Computed values

BaMgSbF [P4/nmm, #129] was studied in N12-SX, where its calculated smallest direct gap equals 1.452 eV.
Within DFT-r2SCAN, InAl$_5$As$_4$Sb$_2$ [P3m1, #156] (remark: doubtful: the gap is so narrow that the bands may be crossed or inverted) is found to have a calculated smallest direct gap of 0.100 eV.
Within HISS, Pb$_3$GeS$_3$Se [R3m, #160] (fixed Pb$_3$SnS$_3$Se cell) is found to have a calculated smallest direct gap of 1.207 eV.
SbSe$_2$S$_3$F [P1, #1] (fixed AsSe$_2$S$_3$F cell) was studied in evGW0@r²SCAN, where its calculated smallest direct gap equals 1.974 eV.
Within r²SCAN+D3(BJ), ordered ZnSe$_{0.4}$Te$_{0.6}$ [R3m, #160] is found to have a calculated smallest direct gap of 1.070 eV.
Ba$_2$BN$_2$I [R$\bar{3}$m, #166] was studied in DFT-HSE06, where its calculated smallest direct gap equals 3.998 eV.
Cu$_2$CdSiSeTe$_3$ [Cm, #8] (-3% [100] uniaxial strain) was studied in DFT-HSE06, where its calculated smallest direct gap equals 1.288 eV, its energy relative to the unstrained cell equals 5.029 meV/atom and its uniaxial stress, positive in tension equals -2.005 GPa.
Within DFT-r2SCAN, ordered BeSn$_{0.5}$Si$_{0.5}$As$_2$ [I$\bar{4}$, #82] (-0.8% (110) biaxial strain) is found to have a calculated smallest direct gap of 1.281 eV.
Ga2Se2Te [I41md] (-1% uniaxial strain along [001]) was studied in B3PW91, where its calculated smallest direct gap equals 2.991 eV.
Rb$_2$HfCl$_6$ (rubidium hexachlorohafnate) [R$\bar{3}$, #148] was studied in DFT-HSE06, where its calculated smallest direct gap equals 5.548 eV.
Measurements on unstrained GeSe (orthorhombic layered, Pnma) find a smallest direct gap of 1.21 eV (300 K, photoreflectance). Within DFT-HSE06, alpha-GeSe [Pnma] (-1% biaxial strain in the (001) plane) is found to have a calculated smallest direct gap of 1.419 eV.
MgHg$_5$Se$_4$Te$_2$ [P3m1, #156] ((0001) plane strained biaxially by +2%, remaining dimensions unchanged) was studied in LC-ωPBE, where its calculated smallest direct gap equals 4.142 eV, its energy relative to the unstrained cell equals 9.420 meV/atom and its mean in-plane stress, positive in tension equals 2.483 GPa.
Within DFT-HSE06, SnGeSi6 [Pmm2] (+1.5% shear strain between [010] and [001]) is found to have a calculated smallest direct gap of 0.846 eV, an energy relative to the unstrained cell of 1.081 meV/atom and a shear stress of 1.049 GPa.
Within GLLB-SC, ScSnIO$_6$ [P312, #149] (+2.4% (0001) biaxial strain) is found to have a calculated smallest direct gap of 1.916 eV.
Within HISS+SOC, ordered GeS$_{0.8}$Se$_{0.2}$ [R$\bar{3}$m, #166] is found to have a calculated smallest direct gap of 0.307 eV.
ordered Lu$_2$In$_{0.5}$Ga$_{0.5}$N$_3$ [P2/m, #10] was studied in DFT-PBEsol, where its calculated smallest direct gap equals 0.929 eV.
GaB$_4$P$_4$Sb [Imm2, #44] was studied in HISS (remark: doubtful), where its calculated smallest direct gap equals 0.670 eV.
Within SCAN+rVV10, ordered Cd$_{0.4}$Hg$_{0.4}$Zn$_{0.2}$S [I$\bar{4}$m2, #119] is found to have a calculated smallest direct gap of 0.741 eV.
MgCu$_2$SiTe$_3$Se [Cm, #8] was studied in DFT-HSE06, where its calculated smallest direct gap equals 1.654 eV.
ZrSn$_3$S$_6$Se$_2$ [R$\bar{3}$m, #166] was studied in evGW0@r²SCAN, where its calculated smallest direct gap equals 1.606 eV.
GaAl$_2$P$_2$Sb [I$\bar{4}$m2, #119] (at p = 2 GPa) was studied in HSE12, where its calculated smallest direct gap equals 1.973 eV.
MgCd$_2$S$_2$Te [P3m1, #156] (at p = 1.5 GPa) was studied in GW (G0W0@PBE), where its calculated smallest direct gap equals 0.799 eV.
Within DFT-HSE06, NaCuC$_2$ [P4/mmm, #123] (+1% (110) biaxial strain) is found to have a calculated smallest direct gap of 2.242 eV.
RhInBr$_6$ [C2, #5] was studied in DFT (LDA), where its calculated smallest direct gap equals 1.581 eV.